A (10-10)-oriented film of GaN (slab thickness of about 11 Å) was studied in HSE06@PBE, where its calculated minimum direct band gap equals 2.668 eV.
TiK2F6 in P-3m1, #164 was studied in r2SCAN meta-GGA, where its calculated minimum direct band gap equals 5.485 eV.
NbTaO5 in P21/m, #11 was studied in HSE06@PBE, where its calculated minimum direct band gap equals 4.643 eV.
Within DFT (PBEsol), the (010) surface plane of ordered Ga0.25Al0.75N in Cm, #8 (6.3 Å thick) is found to have a calculated minimum direct band gap of 2.538 eV. In the lab, Ga0.25Al0.75N (alloy, P63mc) shows a band gap of 5.2 eV (film, doped, 295 K, photoluminescence).
A sheet of beta-MgCl2 in P-3m1 (1 layer) was studied in PBE0, where its calculated minimum direct band gap equals 8.114 eV. When bulk MgCl2 (R-3m) is measured, the band gap is 7.5 eV (estimated from Cl K X-ray emission and absorption spectra).
Within HSE06 hybrid DFT, the (11-20) surface plane of ordered Cd0.5Hg0.5Se in P3m1, #156 (8.7 Å thick) is found to have a calculated minimum direct band gap of 1.934 eV.
The (0001) surface plane of InScO3 in R-3, #148 (9.6 Å thick) was studied in r2SCAN meta-GGA, where its calculated minimum direct band gap equals 3.468 eV.
Within DFT (PBEsol), the (11-20) surface plane of ordered Hg0.5Zn0.5Te in R3m, #160 (4.4 Å thick) is found to have a calculated minimum direct band gap of 1.750 eV.
The (100) surface plane of LiHgTe in Pnma, #62 (7.8 Å thick) was studied in DFT (PBE), where its calculated minimum direct band gap equals 0.896 eV.
Within PBE+D4, an atomically thin sheet of InSbSe3 in R3m, #160 (2 monolayers) is found to have a calculated minimum direct band gap of 0.839 eV. Measurements on bulk InSbSe3 (Pnma) find a band gap of 0.92 eV (optical measurement).
Within DFT (PBEsol), the (11-20) surface of LiNbO2 in P63/mmc (7.2 Å film) is found to have a calculated minimum direct band gap of 0.333 eV.
MgSnN2 in R3m was studied in HSE06 hybrid DFT, where its calculated minimum direct band gap equals 0.854 eV. When MgSnN2 (alloy, Fm-3m) is measured, the band gap is 2.3 eV.
The (010) surface of Cu2SnS3 in Cc (11.4 Å film) was studied in DFT-LDA, where its calculated minimum direct band gap equals 0.196 eV.
Within vdW-DF-C09, the (010) surface plane of YLaO3 in P21/m, #11 (3.7 Å thick) is found to have a calculated minimum direct band gap of 3.919 eV.
TiS3 in P21/m was studied in rVV10, where its calculated minimum direct band gap equals 0.347 eV. Experiment gives it a band gap of 0.9 eV (77 K, photocurrent spectroscopy).
The (110) surface of HInO2 in Pmn21 (13.6 Å film) was studied in DFT (PBE), where its calculated minimum direct band gap equals 1.415 eV. In the lab, HInO2 (Pmn21) shows an optical gap of 3.7 eV (at an unstated temperature, by diffuse reflectance, on a powder).